Simulation summary

Q: What does DFT (r2SCAN) give for the hydrogen interstitial (H_i) in rock-salt scandium mononitride in Fm-3m?
A: The H binding energy (one added atom) is -1.06 eV, the relaxation volume of one H interstitial is 2.6 Å³ and the change in total magnetic moment of the cell on adding one H atom is 0.00 μB.

Task: estimate the hybrid DFT (HSE06) result for Ga3AlO6 in P-1.
Answer: theoretical minimum direct energy gap 4.66 eV, mass density 5.42 g/cm³ and energy above the convex hull of competing phases 2 meV atom⁻¹
In experiments on Al0.5Ga1.5O3 (alloy, monoclinic beta, C2/m), the band gap is 5.15 eV (film, XPS energy loss onset).

Q: What does r2SCAN+rVV10 give for Ag12Ti5SnS18 in P1?
A: The heat of formation is -0.70 eV/atom.

Q: What does DFT (r2SCAN) give for Cu4TeSe5 in Pmmn?
A: The cell volume per atom is 21.0 A^3/atom.

Q: What does DFT (r2SCAN) give for TiMoBC in Cmcm?
A: The total magnetic moment per atom is 0.00 μB/atom.

Task: estimate the DFT (r2SCAN) result for Na7Be8MnSiO4(AsO4)7 in C2.
Answer: K_0 71 GPa

Task: estimate the a learned potential, harmonic, on a structure that the potential relaxed and DFT didn't result for LiCa7Mg15GaO24 in P3m1.
Answer: lowest zone-center optical phonon frequency (MLIP, imaginary shown as negative) 89 cm⁻¹, maximum phonon frequency at Γ from a machine-learned interatomic potential (no NAC) 667 cm⁻¹, lowest cell-doubling zone-boundary phonon frequency (MLIP, imaginary modes shown as negative) 55 cm⁻¹, largest imaginary phonon frequency from a machine-learning potential (given as negative, 0 if none) 0 cm⁻¹, highest phonon wavenumber calculated with a machine-learning force field 707 cm⁻¹ and average phonon frequency from a machine-learning interatomic potential 364 cm⁻¹

Q: What does HSE06, on the structure from r2SCAN give for Ba8Sr8Ca7GdMo8O47N in P1?
A: The high-frequency dielectric constant is 4.17.

Q: What does r2SCANh give for Ta3Rh2PtAl2Sb in I-4m2?
A: The heat of formation is -0.74 eV/atom.

Task: estimate the DFT (r2SCAN) result for BVO (BiVO4) in P-4.
Answer: mass density 6.89 g/cm³, energy above the convex hull of competing phases 30 meV atom⁻¹ and cohesive energy E_c 5.14 eV/atom
In experiments on BiVO4 (pucherite, Pbcn), the density is 6.57 g/cm³.

Task: estimate the HSE06, as a correction to r2SCAN+rVV10 result for the NiMnF8 (100) surface in Imm2 (remark: a learned potential puts a cut that couldn't be used 0.11 J/m² lower).
Answer: E_vac − E_VBM (HSE06) 11.41 eV and EA (HSE06, most stable surface) 8.68 eV

Task: estimate the r2SCAN+rVV10 result for NiSeS in Pmn21.
Answer: K_0 90 GPa

Task: estimate the DFT (r2SCAN) result for the (100) surface of V in Im-3m.
Answer: E_vac − E_F 3.73 eV
When V (Im-3m) is measured, the work function is 4.3 eV (bulk).

Task: estimate the hybrid DFT (HSE06) result for SnSiO3 in P21/c.
Answer: cell volume per atom 16.1 A^3/atom

Task: estimate the r2SCAN+rVV10 result for the CsYTe4 (001) surface in P4/nbm.
Answer: ionization energy 1.15 eV

Task: estimate the DFT (r2SCAN) result for VPt in P4/mmm.
Answer: G-modulus 137 GPa and E 341 GPa

Q: What does r2SCAN+rVV10 give for La2BiTaO7 in Cmcm?
A: The G-modulus is 67 GPa and the E is 176 GPa.

Task: estimate the DFT (r2SCAN) result for Mg6TiO8 in Fm-3m.
Answer: mass density 3.57 g/cm³, energy above the convex hull of competing phases 32 meV atom⁻¹ and cohesive energy E_c 5.54 eV/atom

Task: estimate the DFT (r2SCAN) result for Zr8O2N in P-3m1.
Answer: total magnetic moment per atom 0.00 μB/atom

Q: What does the study of doping limits (r2SCAN, against HSE06's band edges) give for Hf2Sn3O10 in Cmmm?
A: The n-type doping limit below the CBM is -1.33 eV.

Q: What does DFT (r2SCAN) give for YGaTe in P-3m1?
A: The K_0 is 25 GPa.

Q: What does the study of adsorption in HSE06+D4 (starting from r2SCAN's structures) give for the Bi3SnTa3WO16 (100) surface in P-1?
A: The energy of adsorption of OH from the D4-corrected HSE06 hybrid functional is 1.61 eV.

Task: estimate the DFT (r2SCAN) result for Sr16Ti15PoO48 in R-3.
Answer: heat of formation -3.34 eV/atom

Task: estimate the r2SCAN+rVV10 result for Ca4Cd2As2Te3 in P-3m1.
Answer: G-modulus 30 GPa and E 75 GPa